At the PBE+D3 level, CrF<sub>3</sub> (chromium fluoride) [R-3c, No. 167] (remark: D3 may have made this false; in its own antiferromagnetic order) shows a net magnetic moment of 0.00 μB/atom.

According to B3LYP, kamiokite (Fe<sub>2</sub>Mo<sub>3</sub>O<sub>8</sub>) has a theoretical band gap of 2.30 eV. When Fe2Mo3O8 (P63mc) is measured, the band gap is 1.0 eV (polar hexagonal A2Mo3O8 (kamiokite type), single crystal, optical transmittance).

According to vdW-DF2, CsGdCdSe<sub>3</sub> (cesium gadolinium cadmium selenide) [Cmcm, No. 63] has a spin moment of Gd of 6.87 μB.

According to HSE06, corrected for spin-orbit coupling, CdI2-type MgI<sub>2</sub> [P-3m1, No. 164] has a formation energy of -1.19 eV/atom. Experimentally, it has a formation enthalpy of -364 kJ/mol, or -1.258 eV/atom (298 K).

According to HSEsol, Ru2Ge3 [P-4c2] has a volume of 14.7 Å³/atom. Experiment gives Ru2Ge3 (P-4c2) a volume of 14.76 Å³/atom (diffraction).

According to HSEsol, the Ti-Au compound TiAu<sub>2</sub> [I4/mmm, No. 139] (remark: in its own antiferromagnetic order) has a net magnetic moment of 0.00 μB/atom.

At the PBE level, orthorhombic BeSiN<sub>2</sub> shows a formation energy of -1.19 eV/atom.

At the optB88-vdW level, D022 TaAl<sub>3</sub> [I4/mmm, No. 139] shows a formation energy of -0.32 eV/atom. Measurements on TaAl3 (I4/mmm) find a formation enthalpy of -26.1 kcal/mol (298 K).